First-principles data

PdFrS2 (Cmcm) by PBEsol -> electronic density of states near the Fermi level (within about 0.2 eV) 0.715 states/eV per atom
ZrAsSe (Immm) by MS-PBEl -> electronic density of states near the Fermi level (within about 0.2 eV) 0.153 states/eV per atom
Y2AsTe (R3m), using the Sc2AsTe cell parameters by r2SCAN+SOC -> electronic density of states near the Fermi level (within about 0.2 eV) 0.450 states/eV per atom, average Fermi velocity 4.302 10⁵ m/s
AlIr3V2 (P4/mmm) by PBEsol -> electronic density of states near the Fermi level (within about 0.2 eV) 0.772 states/eV per atom, shear modulus (VRH average) 144.7 GPa, polycrystalline Young's modulus (Hill) 370.3 GPa, elastic stiffness c11 529.8 GPa, elastic stiffness c12 118.5 GPa, elastic stiffness c13 207.8 GPa
Ti2V3Pd (R-3m) by r2SCAN -> electronic density of states near the Fermi level (within about 0.2 eV) 0.832 states/eV per atom
Ru2GeO (R3m) by r2SCAN -> electronic density of states near the Fermi level (within about 0.2 eV) 0.753 states/eV per atom, average Fermi velocity 2.758 10⁵ m/s
ScZr3Ga2 (P-4m2) by HSE03 -> electronic density of states near the Fermi level (within about 0.2 eV) 0.621 states/eV per atom
Zr6AgP2 (P-62m) by MS2 -> electronic density of states near the Fermi level (within about 0.2 eV) 0.856 states/eV per atom
BaLaSc2O6 (Fm-3m) by r2SCAN -> electronic density of states near the Fermi level (within about 0.2 eV) 0.761 states/eV per atom
CuPdRhZr (Pmmm) by LDA -> electronic density of states near the Fermi level (within about 0.2 eV) 0.207 states/eV per atom, average Fermi velocity 4.053 10⁵ m/s
In3Au3Pd2 (P-62m) by HSE06 -> electronic density of states near the Fermi level (within about 0.2 eV) 0.173 states/eV per atom, shear modulus (VRH average) 40.37 GPa, polycrystalline Young's modulus (Hill) 108.6 GPa, elastic stiffness c11 184.1 GPa, elastic stiffness c12 103.9 GPa, elastic stiffness c13 93.04 GPa
Lu3MgO (Pm-3m), using the MgLa3O cell parameters by HSE06 -> electronic density of states near the Fermi level (within about 0.2 eV) 0.648 states/eV per atom
Zn4PbSeTe4 (I4/mmm) by rev-vdW-DF2 -> electronic density of states near the Fermi level (within about 0.2 eV) 0.438 states/eV per atom
HgZn2AgMg2 (C2/m), +1.5% isotropic strain within the (001) plane by BEEF-vdW -> electronic density of states near the Fermi level (within about 0.2 eV) 0.306 states/eV per atom, mean in-plane stress σ∥ (positive = tensile) 1.652 GPa
TaTiN2 (Pmmn), using the TiMoN2 cell parameters by HSE06 -> electronic density of states near the Fermi level (within about 0.2 eV) 0.267 states/eV per atom
Ti2Si2TeSe (P4mm) by PBEsol -> electronic density of states near the Fermi level (within about 0.2 eV) 0.206 states/eV per atom, shear modulus (VRH average) 62.95 GPa, polycrystalline Young's modulus (Hill) 150.9 GPa, elastic stiffness c11 231.3 GPa, elastic stiffness c12 71.75 GPa, elastic stiffness c13 59.84 GPa
Ga2Co3Ge (Cmmm), under +2.4% shear between [100] and [001] by HSE06 -> electronic density of states near the Fermi level (within about 0.2 eV) 0.279 states/eV per atom, spin polarization P close to the Fermi level -5.01 %, maximum local spin moment 1.033 μB, elastic strain energy 1.761 meV atom⁻¹, shear stress 1.917 GPa
Na2Te5 (C2/m) by LDA -> electronic density of states near the Fermi level (within about 0.2 eV) 0.097 states/eV per atom
Ru5TiSi4 (P4/mmm) by MS2 -> electronic density of states near the Fermi level (within about 0.2 eV) 0.217 states/eV per atom
AlNiRuNb (I-4m2) by PBEsol -> electronic density of states near the Fermi level (within about 0.2 eV) 0.671 states/eV per atom, average Fermi velocity 2.322 10⁵ m/s
BaPd5 (P6/mmm) by r2SCAN+rVV10 -> electronic density of states near the Fermi level (within about 0.2 eV) 0.893 states/eV per atom
MnPd2Sn (Fm-3m) by r2SCAN -> electronic density of states near the Fermi level (within about 0.2 eV) 0.377 states/eV per atom, average Fermi velocity 8.399 10⁵ m/s, spin polarization P close to the Fermi level -9.76 %, maximum local spin moment 4.293 μB [measured: ordered moment 4.23 μB (for Mn, magnetic and neutron diffraction study)]
Ta2Hf2CN3 (Pmmm) by LDA -> electronic density of states near the Fermi level (within about 0.2 eV) 0.332 states/eV per atom
C49 hafnium digermanide, -4.5% isotropic strain within the (010) plane by vdW-DF3-opt1 -> electronic density of states near the Fermi level (within about 0.2 eV) 0.302 states/eV per atom, elastic strain energy 61.84 meV atom⁻¹, mean in-plane stress σ∥ (positive = tensile) -13.13 GPa